Calculated properties

MgZnSSe (Pmm2) by DFT-LDA -> volume 22 Å³/atom
GeSi4C5 (R3m), at 5 GPa by GFN1-xTB (tight binding) -> volume 11 Å³/atom
ZrTa<sub>2</sub>Mo (P2/m, monoclinic), 10 GPa by MACE-MPA-0 (machine-learned potential) -> volume 18 Å³/atom
SnGeO<sub>4</sub> (Cmmm, orthorhombic) by PET-MAD-S 1.6+D3(BJ) (machine-learned potential) -> volume 11 Å³/atom
vacancy-ordered double perovskite Cs2TeCl6 (Fm-3m), -1% biaxial strain in the (001) plane by DFT (PBEsol) -> volume 31 Å³/atom; vs measured: unstrained Cs2TeCl6 (Fm-3m): volume = 31.65 Å³/atom (diffraction)
PdNiGe<sub>2</sub> (Pmc2<sub>1</sub>, orthorhombic) by DFT-LDA -> volume 14 Å³/atom
B1 lead(II) selenide, biaxially strained by +0.8% in the (001) plane by PET-OMat-S (machine-learned potential) -> volume 30 Å³/atom; vs measured: unstrained PbSe (Fm-3m): volume = 28.67 Å³/atom (298 K, diffraction)
YNbCoAu (Amm2, orthorhombic), +0.75% [001] uniaxial strain by SevenNet-l3i5 (machine-learned potential) -> volume 19 Å³/atom
PZT 60/40 (R3m, rhombohedral) by DFT (PBE) -> volume 14 Å³/atom
SnSiGe<sub>2</sub> (R-3m, rhombohedral), biaxially strained by +2.25% in the (0001) plane by MACE-MPA-0 (machine-learned potential) -> volume 26 Å³/atom
CdHgSSe (P3m1, trigonal), 4 GPa by DFT (PBEsol) -> volume 25 Å³/atom
Al3PSb2 (P3m1) by DFT (PBEsol) -> volume 26 Å³/atom
copper(I) aluminate (P4mm, tetragonal) by DFT (PBE) -> volume 11 Å³/atom; vs measured: CuAlO2 (R-3m): volume = 10.04 Å³/atom (diffraction)
D023 ZrAl3 (I4/mmm), at 5 GPa by DFT-LDA -> volume 16 Å³/atom; vs measured: ZrAl3 (I4/mmm) at ambient pressure: volume = 17.34 Å³/atom (diffraction)
L12 Ni3Fe (Pm-3m) by r2SCAN meta-GGA -> volume 11 Å³/atom; vs measured: volume = 11.14 Å³/atom (diffraction)
WMo<sub>3</sub>S<sub>8</sub> (P-6m2, hexagonal) by PBE+D3(BJ) -> volume 17 Å³/atom
Sn<sub>2</sub>Ge<sub>2</sub>SSe<sub>3</sub> (Pm, monoclinic), biaxially strained by +1.6% in the (001) plane by rev-vdW-DF2 -> volume 25 Å³/atom
triniobium octabromide (R-3m, rhombohedral) by SevenNet-l3i5+D3(BJ) (machine-learned potential) -> volume 26 Å³/atom; vs measured: volume = 25.64 Å³/atom (diffraction)
rocksalt tin monotelluride, biaxially strained by +2% in the (001) plane by WC -> volume 33 Å³/atom; vs measured: unstrained SnTe (Fm-3m): volume = 31.11 Å³/atom (diffraction)
VNbCN (R3m, rhombohedral) by PET-OMat-S (machine-learned potential) -> volume 10 Å³/atom
zinc silicon nitride (P-6m2, hexagonal) by DFT-LDA -> volume 11 Å³/atom
SrCaTi<sub>2</sub>O<sub>6</sub> (P4/mmm, tetragonal), 5 GPa by PET-OMat-S (machine-learned potential) -> volume 12 Å³/atom
PdPtNi<sub>2</sub>Si<sub>4</sub> (Pm, monoclinic), +4.5% [010] uniaxial strain by r2SCAN meta-GGA -> volume 14 Å³/atom
Fe<sub>3</sub>CoPdNi (Amm2, orthorhombic), +1.5% [001] uniaxial strain by DFT (PBEsol) -> volume 12 Å³/atom